1. ordered AlP0.5Sb0.5 in No. 160: r2SCAN V/N 24.8 Å³ per atom
2. delta-MoN in P63mc: optB86b-vdW V/N 10.0 Å³ per atom; vs experiment: volume = 10.01 Å³/atom (diffraction)
3. InAlP2 in R3m, +3% biaxial strain in the (11-20) plane: GFN1-xTB (tight binding) V/N 24.8 Å³ per atom
4. MoV2O8 in No. 35, +1% biaxial strain in the (001) plane: CHGNet 0.3.0 (machine-learned potential) V/N 13.7 Å³ per atom; vs experiment: unstrained MoV2O8 (Cmm2): volume = 13.18 Å³/atom (diffraction)
5. AgLi4Cl5 in No. 160: PET-OMat-S (machine-learned potential) V/N 22.2 Å³ per atom
6. Zn2NbTi in No. 123, -1% uniaxial strain along [100]: HSE12 V/N 15.5 Å³ per atom
7. WAu2S4 in No. 121: LDA V/N 21.3 Å³ per atom
8. PdLa2Mg2 in No. 139, +1.5% biaxial strain in the (001) plane: PBEsol V/N 26.6 Å³ per atom
9. CdMgGe2P4 in No. 82: r2SCAN+SOC V/N 22.2 Å³ per atom
10. Ba2Nb2O7 in C2/m, -1.5% uniaxial strain along [010]: MACE-MPA-0 (machine-learned potential) V/N 21.1 Å³ per atom
11. HfMg4GeO8 in No. 216: BLYP V/N 11.4 Å³ per atom
12. BiNaTe2 in No. 166: HSE12 V/N 32.7 Å³ per atom
13. CdMg2CaO4 in No. 65, +3% biaxial strain in the (001) plane: PET-OMat-S (machine-learned potential) V/N 12.6 Å³ per atom
14. Au5Lu in No. 216: SevenNet-0 (machine-learned potential) V/N 19.7 Å³ per atom
15. TaNb3As2P2 in Cm, -2.4% biaxial strain in the (001) plane: r2SCAN V/N 16.3 Å³ per atom
16. Ga3Ni2Co in No. 123: LDA V/N 11.4 Å³ per atom
17. In3AlSb2As2 in R3m, +2.4% biaxial strain in the (0001) plane: BEEF-vdW V/N 33.1 Å³ per atom
18. ZnCuBaAs2 in No. 119: r2SCAN V/N 21.9 Å³ per atom
19. CuZr2Hf in No. 123: rMS-RPBEl V/N 19.9 Å³ per atom
20. CuAuIrTi in No. 47: PBEsol V/N 14.3 Å³ per atom
21. RbLiCdO2 in P3m1: MS-PBEl (remark: doubtful: the cell isn't fully relaxed) V/N 16.2 Å³ per atom
22. In2Zn2SrBa in No. 164: PBEsol V/N 27.9 Å³ per atom
23. Mo2AgLaO8 in No. 82, at 15 GPa: MACE-MPA-0 (machine-learned potential) V/N 12.6 Å³ per atom
24. ordered Rb2S0.5Se0.5 in No. 123: TM V/N 40.3 Å³ per atom